Computed values

SevenNet-0 (machine-learned potential) predicts that lutetium tantalate in P2_1/c (remark: without LO-TO splitting) has an ω_max(Γ) of 828 cm⁻¹.
GFN1-xTB (tight binding) predicts that a freestanding sheet of HfPt3Se8 (isotropic in-plane strain of +0.8%) has a strain-induced change in total energy of 1.031 meV per atom and a mean in-plane stress (σxx + σyy)/2 (negative in compression) of 0.508 N/m.
CHGNet 0.3.0+D3(BJ) (machine-learned potential) gives bismuth(III) sulfide in R-3m (+2% strain along [11-20], no Poisson relaxation) a strain-induced change in total energy of 1.126 meV per atom and a tension-positive uniaxial stress of 0.798 GPa.
SevenNet-l3i5 (machine-learned potential) gives YInN2 in R-3m a G_Hill of 75.77 GPa, an E_VRH of 197.7 GPa, a C11 of 292.0 GPa, a C12 of 131.0 GPa, a C13 of 97.47 GPa and a C33 of 284.3 GPa.
mBJ gives MgSnGe2N4 in Cm a theoretical energy band gap of 1.9 eV.
LDA predicts that Ag3Cu3N2 in P-4m2 (-1.5% axial strain in the [110] direction) has a conduction-band effective mass of 0.62 m_e.
HSE06@PBE predicts that ordered Si0.5Ge2.5N4 in Pm (sheared by +1.5% between the [010] and [001] axes) has a theoretical Eg (direct) of 4.031 eV.
AM05 predicts that LaY2ScO6 in R3 (+2% axial strain in the [11-20] direction) has a theoretical energy band gap of 4.2 eV.
LDA gives TiTaC2 in Pmmn (+1.6% axial strain in the [100] direction) an electronic density of states near the Fermi level (within about 0.2 eV) of 0.306 states/eV per atom.
PBEsol predicts that Ca3ZrSn2O9 in Cmmm (using the Pb3ZrSn2O9 cell parameters) has a conduction-band effective mass of 0.29 m_e.
rev-vdW-DF2 gives MoReS4 in P-6m2 a volumetric mass density of 6.428 g/cm^3, a mean nearest-neighbour distance of 2.408 Å, a unit-cell parameter a of 3.174 Å, a lattice parameter c of 12.15 Å and an avg. NN distance at the S site (3 neighbors) of 2.408 Å.
MACE-MPA-0 (machine-learned potential) gives Sc2PCl3 in P4/mmm (on the lattice of Sc2PBr3) a bulk modulus B of 40 GPa.
MACE-MPA-0+D3(BJ) (machine-learned potential) gives rutile tin dioxide in P4_2/mnm (at 8 GPa) (remark: without LO-TO splitting) an ω_max(Γ) of 778 cm⁻¹. In the lab, SnO2 (rutile, P42/mnm) at ambient pressure shows a highest zone-centre phonon of 776 cm⁻¹ (B2g Raman).
r²SCAN+rVV10 gives anti-litharge copper iodide (+1% axial strain in the [110] direction) a volume of 26 Å³/atom. Experiment gives unstrained CuI (F-43m) a volume of 29.08 Å³/atom (diffraction).
PBE gives KSbO2 in R-3m a formation energy per atom of -1.2 eV/atom.
PBE gives ordered W0.5Mo0.5 in Cmmm a formation energy per atom of 0.0 eV/atom.
PBEsol predicts that dipotassium sodium hexafluoroaluminate in Fm-3m (under biaxial strain of -2.25% in the (111) plane, other dimensions fixed) has a static εr of 6.
LDA predicts that Tl2InSbS4 in P-42c has a highest zone-center phonon frequency of the computed cell of 327.2 cm⁻¹ and a configurational energy (I-42m ordering taken as zero) of 0.284 meV per atom.
TPSS gives chromium nitride in P-6m2 (+2.4% (11-20) biaxial strain) an electronic density of states near the Fermi level (within about 0.2 eV) of 0.740 states/eV per atom and a Fermi-surface average of vF of 3.221 10⁵ m/s.
rigid-ion Morse (force field) predicts that ordered Mg2Ge0.5Sn0.5O4 in P3m1 has a frequency of the lowest Γ-point optical mode (negative values denote imaginary frequencies) of -98.91 cm⁻¹.
PBE predicts that BaLa3As3S in P-6m2 has a formation energy per atom of -1.4 eV/atom.
RPBE gives potassium calcium fluoride in Pm-3m a volume of 19 Å³/atom.
MS2 predicts that GaSiGe2 in P1 (P1 ordering, 62% unlike pairs) (remark: doubtful) has an electronic density of states near the Fermi level (within about 0.4 eV) of 0.329 states/eV per atom.
PET-OMat-S (machine-learned potential) predicts that ordered Sn0.25Ge0.75Te in Cm (-1.5% (001) biaxial strain) has a volume of 29 Å³/atom.
r2SCAN gives Hg3V5O14 in P31m a maximum spin magnetic moment on a single atom of 0.400 μB.
PET-OMat-S (machine-learned potential) gives V2PBr in Amm2 (remark: doubtful) a volume of 18 Å³/atom.
PET-OMat-S (machine-learned potential) gives FePd3B4 in Pm (remark: without LO-TO splitting) an ω_max(Γ) of 895 cm⁻¹.
GFN1-xTB (tight binding) predicts that InGa5N6 in P31m (+1% (10-10) biaxial strain) has a volume of 14 Å³/atom.
PBE predicts that Li2InGaO4 in P-6m2 (remark: without LO-TO splitting) has an ω_max(Γ) of 909 cm⁻¹.
non-SCC DFTB (tight binding) gives alpha-quartz SiO2 in P3221 (remark: without LO-TO splitting) an ω_max(Γ) of 1178 cm⁻¹. In experiments on it, the highest zone-centre phonon is 1157 cm⁻¹ (1.5 K, infrared reflectivity fit).
r2SCAN predicts that ordered Hf0.25Ti0.75Si0.75Ge0.25 in Pm has an electronic density of states near the Fermi level (within about 0.2 eV) of 0.267 states/eV per atom.
HSE06@PBE predicts that MgZn3O4 in Cm has a theoretical energy band gap of 3.2 eV. When MgZn3O4 (alloy, P63mc) is measured, the band gap is 3.83 eV (film, optical absorption).